Task: estimate the r²SCAN+rVV10 result for the (010) O<sub>8</sub>Sb<sub>3</sub>Ta surface [Pc, #7] (remark: about 0.9 eV less on a face of like energy; a learned potential puts a cut that couldn't be used 0.23 J/m² lower).
Answer: CBM depth below vacuum (semi-local functional) 4.36 eV and semilocal ionization energy 7.13 eV

Task: estimate the DFT (r2SCAN) result for Ca<sub>7</sub>O<sub>32</sub>SrZr<sub>12</sub> [Cm, #8].
Answer: enthalpy of formation -3.57 eV per atom

Task: estimate the DFT (r2SCAN) result for the (001) orthorhombic CaO<sub>3</sub>Ti surface (remark: with the H2O split).
Answer: H<sub>2</sub>O adsorption energy at a metal or metalloid cation site -1.28 eV and ΔΔE_ads(CO − H<sub>2</sub>O) at a metal/metalloid ion site 0.95 eV

Task: estimate the DFT (r2SCAN) result for K<sub>4</sub>O<sub>5</sub>U [P-1, #2].
Answer: bulk modulus K 44 GPa

Task: estimate the DFT (r2SCAN) result for FeGa<sub>2</sub>Ni<sub>9</sub> [P4/mmm, #123].
Answer: shear modulus 99 GPa and Young's modulus E 256 GPa

Task: estimate the DFT (r2SCAN) result for SrCaYRuO6 [P21].
Answer: theoretical density 5.20 g/cc, ΔE vs. competing phases 17 meV/atom and cohesive energy 5.86 eV per atom

Q: What does PBE0 give for GeMn<sub>16</sub>O<sub>48</sub>Si<sub>15</sub> [P1, #1]?
A: The enthalpy of formation is -2.52 eV per atom.

Q: What does DFT (r2SCAN) give for the (0001) AlBiO<sub>6</sub>Te surface [P312, #149]?
A: The valence band maximum below the vacuum level is 5.51 eV.

Q: What does hybrid DFT (HSE06) give for BiCu<sub>3</sub>Se<sub>4</sub> [I-42m, #121]?
A: The theoretical density is 6.30 g/cc and the ΔE vs. competing phases is 41 meV/atom.

Q: What does hybrid DFT (HSE06) give for wurtzite-stannite Cu<sub>2</sub>MgS<sub>4</sub>Si?
A: The computed electronic band gap is 3.06 eV.
Experiment gives Cu2MgS4Si (Pmn21) a band gap of 3.2 eV (powder, UV/Vis/NIR diffuse reflectance).

Task: estimate the hybrid DFT (HSE06) result for BeSe<sub>4</sub>Zn<sub>3</sub> [P-43m, #215].
Answer: computed minimum direct energy gap 3.04 eV

Q: What does DFT (r2SCAN) give for Ag2Al2Te3S [C2]?
A: The enthalpy of formation is -0.53 eV per atom.

Task: estimate the an optimally tuned hybrid (PBE-based, with a spin-orbit correction) result for AgRb<sub>2</sub>S<sub>4</sub>Ta [Fddd, #70].
Answer: computed difference between the minimum direct gap and the fundamental gap with the optimally tuned hybrid functional 0.00 eV

Q: What does DFT (r2SCAN) give for CaCu6Ga6 [Immm]?
A: The shear modulus is 62 GPa and the Young's modulus E is 157 GPa.

Q: What does DFT (r2SCAN) give for O<sub>3</sub>Sn<sub>2</sub>Sr [Pcca, #54]?
A: The theoretical density is 4.36 g/cc, the ΔE vs. competing phases is 99 meV/atom and the cohesive energy is 4.78 eV per atom.

Q: What does DFT (r2SCAN) give for the (010) wolframite-type MgMoO<sub>4</sub> surface?
A: The valence band maximum below the vacuum level is 7.18 eV.

Task: estimate the r²SCAN, initial state alone result for SrNiSi3 [I4mm] (element: Ni).
Answer: average Ni 2p3/2 binding energy in the initial-state approximation 853.08 eV and site-to-site spread (max − min) of Ni 2p3/2 binding energies in the initial-state approximation 0.00 eV

Q: What does r²SCAN+rVV10 give for PtIn7Se20 [P1]?
A: The enthalpy of formation is -0.37 eV per atom.

Task: estimate the HSEsol result for K<sub>3</sub>S<sub>4</sub>Sb [I-43m, #217] (spin polarization neglected).
Answer: enthalpy of formation -0.98 eV per atom

Q: What does DFT (r2SCAN) give for the (001) surface of LaCoGe [P4/nmm] (no spin)?
A: The surface energy per unit area is 0.39 J m-2.

Q: What does band alignment in G0W0 (on r²SCAN's bands) give for the (110) zinc-blende BeS surface?
A: The quasiparticle ionisation energy (IE) from G_0W_0 is 7.87 eV, the depth of the G0W0 quasiparticle conduction band edge below the vacuum level is 3.00 eV, the one-shot GW hole barrier ΔE<sub>v</sub> from TiO<sub>2</sub> (rutile) is -0.30 eV, the minimum band offset relative to rutile TiO<sub>2</sub> (G0W0) is -0.30 eV and the G₀W₀ CBM of the lowest-energy facet referenced to the CBM of rutile TiO<sub>2</sub> is 1.79 eV.

Task: estimate the DFT (r2SCAN) result for Hg<sub>3</sub>Mg<sub>4</sub>Sn [P4/mmm, #123].
Answer: computed electronic band gap 0.00 eV

Q: What does DFT (r2SCAN) give for SnZn<sub>2</sub>Zr [P4/mmm, #123]?
A: The theoretical density is 7.80 g/cc, the ΔE vs. competing phases is -6 meV/atom, the cohesive energy is 3.30 eV per atom and the density of states at the Fermi level is 0.26 per eV per atom.

Task: estimate the DD-r²SCANH with spin-orbit coupling result for Ca<sub>3</sub>MoO<sub>6</sub> [R-3, #148].
Answer: excess of the smallest direct bandgap over the fundamental bandgap at the DD-r2SCANH level 0.00 eV

Task: estimate the r²SCAN+rVV10 result for pyrite-type As<sub>2</sub>Pd.
Answer: surface energy γ of the lowest-energy face in its most stable termination 1.07 J m-2

Task: estimate the hybrid DFT (HSE06) result for As<sub>2</sub>CoO<sub>6</sub> [P-31m, #162].
Answer: computed electronic band gap 4.27 eV

Q: What does r²SCAN+rVV10 give for As<sub>2</sub>Cl<sub>9</sub>Cs<sub>3</sub> [Pnma, #62]?
A: The enthalpy of formation is -1.60 eV per atom.

Q: What does r²SCAN+rVV10 give for AgGaTeS [Cc]?
A: The magnetic moment is 0.00 Bohr magnetons per atom.

Task: estimate the DFT (r2SCAN) result for the (10-1) KMo<sub>2</sub>O<sub>8</sub>Sb surface [P-1, #2] (remark: perhaps lowered by a distortion).
Answer: surface energy per unit area 0.28 J m-2

Task: estimate the DFT (r2SCAN) result for the (023) AlLa<sub>2</sub>N<sub>3</sub> surface [C2/c, #15].
Answer: surface energy per unit area 1.22 J m-2

Q: What does r²SCAN+rVV10 give for the (31-1) Ag<sub>5</sub>Ba<sub>2</sub>S<sub>6</sub>Y surface [C2/m, #12]?
A: The surface energy per unit area is 0.61 J m-2.

Q: What does DFT (r2SCAN) give for AsCuMg [Pnma, #62]?
A: The enthalpy of formation is -0.44 eV per atom.